Simulation summary

Calculations on the (0001) face of Na2Dy8Ge6O26 (P-3, no. 147) with DFT-r2SCAN yield a specific surface energy of 0.66 J/m².
With r2SCAN+rVV10, we obtain for Li in an interstitial position (Li_i) in SnMg25Se27 (Cm, no. 8) a volume change on inserting one Li atom of 15.6 Å3 and a Li-induced change in net cell magnetic moment (one atom added) of 0.95 μ_B.
Calculations on In4NiSr (Cmcm, no. 63) with DFT-r2SCAN yield a net spin moment of 0.00 μ_B/atom.
Calculations on ordered MoGe0.125Si1.875 (P4mm, no. 99) with DFT-r2SCAN yield a crystallographic density D_x of 6.48 g/cm3, an energy above the convex hull of competing phases of 10 meV/atom, a crystal binding energy relative to isolated atoms of 5.40 eV/atom and a total DOS at the Fermi energy of 0.07 per eV per atom.
With DFT-r2SCAN, we obtain for Ag6TeO8 (R-3, no. 148) a crystallographic density D_x of 7.20 g/cm3, an energy above the convex hull of competing phases of 42 meV/atom and a crystal binding energy relative to isolated atoms of 3.19 eV/atom.
With DFT-r2SCAN, we obtain for the (010) surface of Sr5W3O14 (Aea2) a specific surface energy of 0.80 J/m².
Calculations on LaY2In3O9 (P63cm) with DFT-r2SCAN yield an average volume per atom of 14.5 A^3/atom.
Calculations on Sr2CaAl2As2P2 (C2/c) (carriers: holes) with HSE06 with spin-orbit coupling where it matters, averaged at 300 K, over all directions yield a ⟨m_h*⟩ (HSE06) of 0.43 m_0.
Calculations on minium (Pb3O4) (face: (0 0 1)) with a learned potential, on slabs that it relaxed and DFT didn't yield an average surface energy of the equilibrium crystal shape from slabs relaxed with a machine-learned potential rather than DFT of 0.52 J/m², a percentage area of the dominant form in the equilibrium habit, from slabs optimised with a machine-learned interatomic potential and not DFT of 52 %, an equilibrium morphology flatness from MLFF-optimised slabs without DFT re-optimisation of 1, an equilibrium crystal shape (ECS) elongation from MLFF-relaxed slabs without DFT relaxation of 2.06, a Wulff shape sphericity (MLIP-relaxed slabs, no DFT relaxation) of 0.87 and an A({001})/A_total in the Wulff construction (slabs relaxed by MLIP only, not DFT) of 0.00 %.
With DFT-HSE06, we obtain for scheelite-type PbWO4 (I41/a) a calculated band-gap energy of 4.43 eV. Measurements on it find an optical gap of 3.8 eV (Urbach fit of room-temperature absorption edge).
Calculations on Ga2PtNa (Cmcm, no. 63) with r2SCAN+rVV10 yield a shear modulus of 24 GPa and a Young modulus of 64 GPa.
With DFT-HSE06, we obtain for BeCs2I4 (P21/m, no. 11) a calculated direct gap E_g^dir of 4.97 eV.
Calculations on PdAgF6 (P-1, no. 2) with DFT-r2SCAN yield a formation energy from the elements of -1.42 eV/atom.
Calculations on Zr3WReOsSi3 (Pm) with DFT-r2SCAN yield an average volume per atom of 16.1 A^3/atom.
Calculations on ordered Hf0.25Ti0.75O2 (C222, no. 21) with DFT-HSE06 yield a calculated direct gap E_g^dir of 3.81 eV and a calculated electronic band gap E_g with SOC included of 3.81 eV.
Calculations on NbCa4Li10NaSi4S20 (C2, no. 5) with r2SCAN+rVV10 yield a calculated band-gap energy of 1.74 eV.
With HSE06+D3, we obtain for Rb2SeS4 (C2, no. 5) a net spin moment of 0.00 μ_B/atom.
With DFT-HSE06, we obtain for IrAl5Ga2O12 (P-1, no. 2) a calculated electronic band gap E_g with SOC included of 3.20 eV, a crystallographic density D_x of 5.50 g/cm3 and an energy above the convex hull of competing phases of 48 meV/atom.
With DFT-r2SCAN, we obtain for TaCoSi (Pnma) an average volume per atom of 13.0 A^3/atom.
Calculations on WBeN2 (R3m, no. 160) with DFT-r2SCAN yield an incompressibility of 307 GPa.
Calculations on the (010) face of NiCu2Ge (Pmmn, no. 59) (slab: large) with RPBE yield a RPBE-calculated hydrogen adsorption energy ΔE_H* of -0.36 eV, a RPBE-calculated sulfur adsorption energy ΔE_S* of -0.94 eV and a RPBE adsorption energy difference E_ads(H) − E_ads(S) of 0.58 eV.
With DFT-HSE06, we obtain for Al2Sr2O5 (Ima2, no. 46) a calculated band-gap energy of 4.70 eV.
Calculations on CaBaRbH3S (P4/nmm, no. 129) with DFT-HSE06 yield a calculated direct gap E_g^dir of 3.77 eV and a calculated electronic band gap E_g with SOC included of 3.71 eV.
With r2SCAN+rVV10, we obtain for Cd2CsAsTe (P4/mmm, no. 123) a net spin moment of 0.00 μ_B/atom.